Computed values

## cubic perovskite BaNbO$_3$
r2SCAN results
volume per atom: 13.8 Å³ per atom
expt.: volume = 13.18 Å³/atom (diffraction)

## NaGeSb in P3m1
vdW-DF3-opt2 results
volume per atom: 27.5 Å³ per atom

## Nb-Ru compound Nb$_2$Ru in P$\bar{3}$m1, No. 164
r2SCAN results
remark: without LO-TO splitting
highest optical phonon frequency at Γ: 246 cm-1

## Pt2Pd3 in I4/mmm
r2SCAN results
average DOS within approximately ±0.2 eV of the Fermi level: 1.827 states/eV per atom

## Mo-Co-Al compound Mo$_3$Co$_3$Al$_2$ in R32, No. 155
HSE06 results
formation enthalpy: 0.26 eV per atom

## Sc2InN in P63/mmc, on the lattice of Y2InN
LAK results
average DOS within approximately ±0.2 eV of the Fermi level: 0.628 states/eV per atom

## Ca$_3$SSe$_2$ in P$\bar{3}$m1, No. 164, at 1 GPa
r2SCAN results
lowest zone-centre optic mode frequency (negative when imaginary): 102.1 cm-1
directionally averaged lattice thermal conductivity κ$_L$ at 300 K: 9.947 W/mK
κ$_L$ (⊥ c, 300 K): 10.37 W/mK
lattice thermal conductivity κ$_L$ along c at 300 K: 9.094 W/mK
average lattice thermal conductivity of the isotopically pure crystal at 300 K: 10.57 W/mK

## Ag2ZnSiTe4 in I-42m
r2SCAN+rVV10 results
volume per atom: 29.4 Å³ per atom

## In3Ga2P2Sb3 in C2, -1.6% biaxial strain in the (010) plane
r2SCAN+D3(BJ) results
volume per atom: 27.7 Å³ per atom

## cadmium iridium fluoride (CdIrF$_6$) in R$\bar{3}$, No. 148
PBEsol results
mean distance to the closest neighbouring atom: 1.976 Å
unit-cell parameter c: 14.55 Å
mean Cd-site bond distance (CN = 6): 2.231 Å

## Sc-Ag-Zn compound ScAgZn$_2$ in Fm$\bar{3}$m, No. 225
optB88-vdW results
formation enthalpy: -0.29 eV per atom

## PtSeS in P2/m, No. 10
r2SCAN+D3(BJ) results
ω$_{max}$(Γ) of the simulation cell: 343.0 cm-1
mixing enthalpy with respect to R$\bar{3}$m PtS$_2$ and R$\bar{3}$m PtSe$_2$: 3.800 meV atom⁻¹

## Rh-Pt-Cu compound RhPtCu$_4$ in P4/mmm, No. 123
optB86b-vdW results
formation enthalpy: -0.01 eV per atom

## palladium silver oxide (PdAgO$_2$) in Pmmm, No. 47, +2% biaxial strain in the (001) plane
BEEF-vdW results
remark: without LO-TO splitting
highest optical phonon frequency at Γ: 501 cm-1

## Ti-Co-Pt-Ga compound TiCoPtGa in I$\bar{4}$m2, No. 119, at 8 GPa
BLYP results
remark: without LO-TO splitting
highest optical phonon frequency at Γ: 264 cm-1

## Hf-V-Al compound HfV$_2$Al$_4$ in I4/mmm, No. 139
PBEsol+DMFT results
maximum PM-phase persistent d-shell moment: 0.285 Bohr magnetons
max. instantaneous d moment: 1.932 Bohr magnetons
QP mass enhancement: 1.265